r2SCAN+D3(BJ) predicts that a neutral missing Ti atom (V_Ti) in TiHfSe₄ (space group P3̄m1) (pure-element reservoirs, 24-atom supercell) has an E_form of 6.64 eV. PBE gives the (100) surface of Sn2SSe (space group Pmn21) (8.2 Å film) a surface energy γ of 0.30 J/m². PBE+D3(BJ) predicts that Sn₃GeS₈ (space group I4̄2m) (remark: doubtful) has an εs of 11.1. PBE gives the (110) surface of Na2HgO2 (space group I4/mmm) (4.9 Å film) an ionization energy of 4.73 eV. PBE predicts that an In atom occupying a Zn lattice site (In_Zn) in Cr₂ZnO₄ (space group I4₁/amd) (1 out of 4) (remark: doubtful) has a net μ_spin per cell of 0.001 μ_B and a maximum site-projected spin moment of 3.028 μ_B. PBE predicts that B2 TiZn (space group Pm-3m) (remark: doubtful: it includes the strain energy of another functional's geometry) has an enthalpy of formation of -0.18 eV per atom. PBEsol predicts that the (110) facet of AuRbO (space group I4/mmm) (thickness t = 20.9 Å) has a surface energy γ of 0.20 J/m². PBE predicts that the (110) facet of InN (space group F4̄3m) (thickness t = 5.4 Å) has a computed VBM–CBM gap of 0.58 eV. Experiment gives bulk InN (zincblende, F-43m) a band gap of 0.61 eV (direct). PBEsol gives a neutral H vacancy in a sheet of Si3H (32-atom cell, H-rich) (remark: doubtful) an E_form of 1.22 eV. vdW-DF predicts that the (001) facet of clinopyroxene MgGeO₃ (space group C2/c) (thickness t = 5.1 Å) has a computed VBM–CBM gap of 2.59 eV. Measurements on bulk MgGeO3 (Pbca) find an optical gap of 5.68 eV (polycrystal, 295 K, diffuse reflectance). PBE predicts that a slab cut parallel to the (010) plane of Ta₂O₅ (~13 Å thick, outermost O replaced by S) has an electronic density of states near the Fermi level (within about 0.2 eV) of 0.585 states/eV per atom. PBEsol predicts that orthorhombic SnF₂ has an atomic volume of 17.1 Å^3/atom. As measured, it has a volume of 18.11 Å³/atom (diffraction).